{"formula": "Pb5Ge3O11", "sg": "No. 143", "case": "Bi_Pb center (site 7 of 9), substituted fraction x = 1/15", "xc": "hybrid DFT (HSE06)", "calculated largest gap near EF [eV]": 2.939, "calculated energy of the lowest unoccupied state relative to the highest occupied state [eV]": 0.000, "experimental value": "undoped Pb5Ge3O11 (P3): band gap = 3.2 eV (single crystal, approximate)"}
{"formula": "Ge3O4 (010)", "sg": "No. 55", "case": "16.7 Å thick film", "xc": "DFT (r2SCAN)", "E_surf [J/m^2]": 0.43}
{"formula": "AlMn", "sg": "No. 123", "case": "Zr_Mn center, substituted fraction x = 1/16", "xc": "DFT (r2SCAN)", "electronic DOS in a window of about ±0.4 eV centered on the Fermi energy [states/eV per atom]": 0.515, "spin polarisation near the Fermi level [%]": -39.97, "total magnetic moment per cell [Bohr magnetons]": 39.35, "largest atomic spin magnetic moment [Bohr magnetons]": 2.951}
{"formula": "L12 Rh3Ta (111)", "case": "17.8 Å thick film", "xc": "DFT (r2SCAN)", "E_surf [J/m^2]": 2.63}
{"formula": "SnNiSb2 (11-20)", "sg": "No. 156", "case": "6.1 Å thick film", "xc": "DFT (PBEsol)", "electronic DOS in a window of about ±0.2 eV centered on the Fermi energy [states/eV per atom]": 0.723}
{"formula": "Zn3Rh2Y3", "sg": "No. 189", "xc": "PBEsol+DMFT", "largest lasting magnetic moment of any d shell in the paramagnetic regime [Bohr magnetons]": 0.037, "max. instantaneous d moment [Bohr magnetons]": 1.129, "m*/m_band": 1.021}
{"formula": "TiNi3Al4", "sg": "I4/mmm", "case": "(100) surface, 5.8 Å film", "xc": "DFT (r2SCAN)", "avg. NN distance rNN [Å]": 2.453, "film thickness (nucleus to nucleus) [Å]": 4.037, "minimum interatomic distance [Å]": 2.368}
{"formula": "YScB4", "sg": "P6/mmm", "case": "neutral Y vacancy, 24-atom cell, from the pure elements", "xc": "DFT (r2SCAN)", "ΔEf [eV]": 4.00}
{"formula": "Ga6InAs6Sb", "sg": "No. 8", "case": "neutral As_Ga center (site 6 of 6), 42 atoms per supercell", "xc": "r2SCAN+rVV10", "calculated energy of the lowest unoccupied state relative to the highest occupied state [eV]": 0.130}
{"formula": "Hg2SiS4", "sg": "No. 82", "xc": "DFT (r2SCAN)", "length of lattice vector a [Å]": 5.463, "c-axis lattice parameter [Å]": 10.94}
{"formula": "Ac2NOCl", "sg": "No. 156", "case": "I_Cl center, substituted fraction x = 1/9", "xc": "r2SCAN+rVV10+SOC", "remark": "doubtful: it includes the strain energy of another functional's geometry", "ΔE_sub [eV]": 1.43}
{"formula": "CaMnIn4Se8", "sg": "R3m", "xc": "DFT (PBEsol)", "spin polarisation near the Fermi level [%]": 48.96, "largest atomic spin magnetic moment [Bohr magnetons]": 4.162}
{"formula": "ZnTi5Sb2 (101)", "sg": "No. 140", "case": "6.9 Å thick film", "xc": "r2SCAN+SOC", "electronic DOS in a window of about ±0.2 eV centered on the Fermi energy [states/eV per atom]": 1.079}
{"formula": "NiCo", "case": "(001)-oriented slab, ~8 Å thick ({10-11} of the parent hexagonal lattice), outermost Co replaced by Fe", "xc": "DFT (r2SCAN)", "work function φ [eV]": 4.94}
{"formula": "wurtzite CdTe", "sg": "P63mc", "case": "(10-10) surface, 7.9 Å film", "xc": "r2SCAN+rVV10", "E_vac − E_CBM [eV]": 3.80, "experimental value": "CdTe (F-43m): electron affinity = 4.28 eV"}
{"formula": "MoPtNi4", "sg": "F-43m", "case": "Cu substituting for Ni, 1 in 16", "xc": "DFT-LDA", "electronic DOS in a window of about ±0.4 eV centered on the Fermi energy [states/eV per atom]": 1.006}